Simulation summary

| Crystal | Space group | Case | Theory | Remark | Result | observed |
|---|---|---|---|---|---|---|
| In2Ga2S3Te | P3m1 | - | MACE-MPA-0+D3(BJ) (machine-learned potential) | - | modulus of rigidity (Hill average) 20.39 GPa; modulus of elasticity (Hill average) 51.45 GPa; elastic stiffness c11 74.99 GPa; elastic stiffness c12 26.32 GPa; elastic stiffness c13 16.49 GPa; elastic stiffness c33 59.11 GPa | - |
| zinc-blende ZnS | F-43m | -1% uniaxial strain along [001] | DFT-HSE06 | - | calculated electronic band gap 3.36 eV | unstrained ZnS (zinc blende, F-43m): band gap = 3.68 eV (direct, bulk) |
| ZnSr3N2O | P4/mmm, tetragonal | - | DFT-PBEsol | doubtful: two programs disagree under PBEsol | formation energy -1.27 eV/atom | - |
| ScAuAg | I4mm | +2% uniaxial strain along [110] | DFT-HSE06 | - | frequency of the lowest Γ-point optical mode (negative values denote imaginary frequencies) 99.05 1/cm | - |
| TiZr3O | Pm-3m, cubic | - | HSEsol+SOC | - | bulk modulus K 150 GPa | - |
| rock salt hafnium carbide | - | - | DFT-PBEsol | - | bulk modulus K 256 GPa | bulk modulus = 241 GPa (298 K) |
| kesterite copper cadmium germanium sulfide | I-4, tetragonal | - | PET-OMat-S (machine-learned potential) | - | formation energy -0.40 eV/atom | - |
| In2Cu3ScO6 | P-3m1, trigonal | - | DFT-PBEsol | - | modulus of rigidity (Hill average) 40.25 GPa; modulus of elasticity (Hill average) 110.2 GPa; elastic stiffness c11 190.3 GPa; elastic stiffness c12 76.34 GPa; elastic stiffness c13 109.6 GPa | - |
| rock salt gallium nitride | - | (110)-plane biaxial strain: +1.5% | TM | - | mean atomic volume 9.7 Å^3/atom | unstrained GaN (P63mc): volume = 11.52 Å³/atom (diffraction) |
| NbWAl | Imma | - | HSEsol | - | DOS near E_F (about ±0.2 eV) 0.478 states/eV per atom | - |
| Pt3Se4S4 | R3, rhombohedral | - | MACE-MPA-0 (machine-learned potential) | doubtful: the cell and its end members may not have kept one structure | alloy formation enthalpy from the R-3 parent compounds Pt3Se8 and Pt3S8 19.84 meV per atom | - |
| SnLi2SSe2 | Imm2, orthorhombic | - | LC-ωPBE | - | mean atomic volume 23.5 Å^3/atom | - |